Computed values

Li2AgIn [F-43m] by DFT (PBEsol) => B_0 53 GPa
cesium rubidium chloride Cs₂RbCl₃ [P-3m1] by PET-OMAD-S (machine-learned potential) => B_0 18 GPa
zinc-blende BP [F-43m] by PET-OMAD-S (machine-learned potential) => B_0 159 GPa [measured: bulk modulus 173 GPa]
Pd-Au-Sn compound PdAuSn [I4/mmm] by PET-OMAD-S (machine-learned potential) => B_0 119 GPa
In₂PSb [P-4m2] by DFT-LDA => B_0 58 GPa
Al2PAs [P-4m2], -1% biaxial strain in the (001) plane by DFT (PBEsol) => B_0 83 GPa
oldhamite (CaS), pressure: 2 GPa by PET-OMAD-S (machine-learned potential) => B_0 64 GPa [measured: CaS (Fm-3m) at ambient pressure: bulk modulus 64 GPa]
potassium lanthanum oxide KLaO₂ [R-3m] by DFT (PBEsol) => B_0 71 GPa
hafnium titanium nitride HfTiN [Pmn2₁] by r2SCAN meta-GGA => B_0 202 GPa
tungsten palladium boride W₂PdB₂ [Immm] by PET-OMat-S (machine-learned potential) => B_0 294 GPa
Ca-Pt compound CaPt₅ [P6/mmm] by PET-OMAD-S (machine-learned potential) => B_0 186 GPa
layered hexagonal ScN by DFT (PBEsol) => B_0 172 GPa [measured: ScN (Fm-3m): bulk modulus 221 GPa (powder, synchrotron XRD in a diamond anvil cell to 53.9 GPa)]
tantalum niobium tungsten carbide TaNbWC₃ [I4mm] by PET-OMAD-S (machine-learned potential) => B_0 311 GPa
SiSn [P-6m2], (0001) in-plane biaxial strain of -2.4% by DFT (PBEsol) => B_0 72 GPa
hafnium zirconium niobium nitride HfZr₂NbN₄ [P-6m2] by r2SCAN meta-GGA => B_0 279 GPa
titanium nitride TiN by DFT-LDA => B_0 321 GPa [measured: bulk modulus 325 GPa (cubic)]